DFT-PBEsol predicts that Ca3WO6 (P21/c) (-1.2% biaxial strain in the (100) plane) has a lowest zone-centre optic mode frequency (negative when imaginary) of 73.31 1/cm.
CHGNet 0.3.0 (machine-learned potential) predicts that Ni₂BaP₂ (I4/mmm) (under biaxial strain of +3.6% in the (001) plane) (remark: without LO-TO splitting) has a maximum zone-center phonon frequency (no LO-TO splitting) of 223 1/cm.
PET-OMat-S (machine-learned potential) gives CuCd2Zn3O6 (R3) a compression modulus of 106 GPa.
DFT (LDA) predicts that MoTi₂S₄Se₂ (P6̄m2) has a theoretical E_gap of 0.00 eV.
DFT-PBEsol gives Ti3SnO8 (P-43m) a volume of 9.7 Å³/atom.
DFT-PBEsol gives InNaRb₂I₄ (P2/m) (under biaxial strain of +1.5% in the (100) plane) a volume of 42.8 Å³/atom.
DFT-r2SCAN predicts that Zn₂CdMgS₄ (Cm) ((001)-plane biaxial strain: +2.4%, cell clamped out of plane) has a lowest zone-centre optic mode frequency (negative when imaginary) of 61.23 1/cm, a mean high-frequency relative permittivity of 4.991 and a n_avg (long-wavelength limit, mean over directions) of 2.234.
DFT-r2SCAN predicts that TiSi3O8 (P2/m) has a density ρ of 4.272 g/cm^3, a nearest-neighbor distance averaged over all atoms of 1.795 Å, an a of 4.285 Å, a cell length b of 2.728 Å, a c of 8.649 Å and a β angle of the conventional unit cell of 90.11 °.
PET-OMAD-S (machine-learned potential) predicts that CuAgPt (I4mm) has a compression modulus of 167 GPa.
MN12-L gives NiTiSi₄ (R3̄m) a theoretical E_gap of 0.00 eV.
DFT-r2SCAN gives ZrSiC₂ (P3m1) (at 10 GPa) a volume of 12.7 Å³/atom.
DFT (LDA) gives Al₅AuLa (P4/mmm) a volume of 19.4 Å³/atom.
OFR2 predicts that CaAg2Ge2 (I4/mmm) (-2% uniaxial strain along [110]) has a volume of 19.7 Å³/atom. Experiment gives unstrained CaAg2Ge2 (I4/mmm) a volume of 20.49 Å³/atom (diffraction).
DFT-r2SCAN predicts that Lu2O2Te (P-3m1) (remark: doubtful) has a mean high-frequency relative permittivity of 6.168 and a n_avg (long-wavelength limit, mean over directions) of 2.484.
HSE06+D3 predicts that As₄SeS₃Br₄ (Cm) has a volume of 27.7 Å³/atom.
PET-OMAD-S (machine-learned potential) gives BiInRb₂I₆ (R3) (remark: without LO-TO splitting) a maximum zone-center phonon frequency (no LO-TO splitting) of 104 1/cm.
MACE-MPA-0 (machine-learned potential) predicts that Bi₂Ca₄BaO₂ (Pmm2) has a heat of formation of -1.76 eV per atom.
TASK gives CaGa2SiN4 (I-42m) a theoretical minimum direct energy gap of 3.293 eV.
rVV10 predicts that ScAs3Se2Te4 (R3m) has a heat of formation of -0.37 eV per atom.
BEEF-vdW predicts that AlTa₆Si (Pm3̄) has a volume of 17.2 Å³/atom.
DFT-HSE06 gives YPt (Cmcm) a density of states N(E) averaged over approximately EF ± 0.2 eV of 0.559 states/eV per atom and an average vF of 5.667 10⁵ m/s.
DFT-PBEsol gives ThMg₂S₄ (Cmmm) a theoretical E_gap of 2.05 eV.
DFT (LDA) predicts that SnO (P6₃mc) has a theoretical minimum direct energy gap of 1.472 eV. When SnO (P4/nmm) is measured, the smallest direct gap is 2.27 eV.
DFT-PBEsol gives Cu2InAlSeS3 (P1) a longitudinal acoustic velocity (polycrystalline average) of 5.071 km s⁻¹, an isotropic aggregate VS of 2.526 km s⁻¹ and a Debye temperature from elastic wave velocities of 310.3 K.
DFT-r2SCAN gives Al₅PtWTi (Pmm2) an electron-phonon interaction constant lambda of 0.610 and an electron mean free path at 300 K of 3.962 nm.
DFT-PBEsol predicts that CGeSi₄ (Cm) has a heat of formation of 0.18 eV per atom.
DFT-PBEsol predicts that W2RhCo (I4/mmm) (remark: without LO-TO splitting) has a maximum zone-center phonon frequency (no LO-TO splitting) of 257 1/cm.
DFT-HSE06 predicts that Al₂GaN₃ (P3m1) (under biaxial strain of -1% in the (0001) plane) has a theoretical minimum direct energy gap of 4.414 eV. Experiment gives Al2GaN3 (alloy, P63mc) a band gap of 4.87 eV (film, optical transmittance and reflectance).
DFT-PBEsol predicts that W2N (P63/mmc) (+3% biaxial strain in the (10-10) plane) has a lowest zone-centre optic mode frequency (negative when imaginary) of 52.53 1/cm.
MN15-L gives PbCdGeO₄ (Pmc2₁) (under biaxial strain of +1.6% in the (100) plane) a density of states N(E) averaged over approximately EF ± 0.4 eV of 0.098 states/eV per atom.
DFT-HSE06 gives Bi₁₀SrBa (C2/m) (+2.25% [010]/[100] shear strain) a theoretical E_gap of 0.00 eV.
MS1 predicts that Ga3B2P5 (Imm2) has an orientationally averaged effective hole mass (harmonic average) of 0.379 m₀.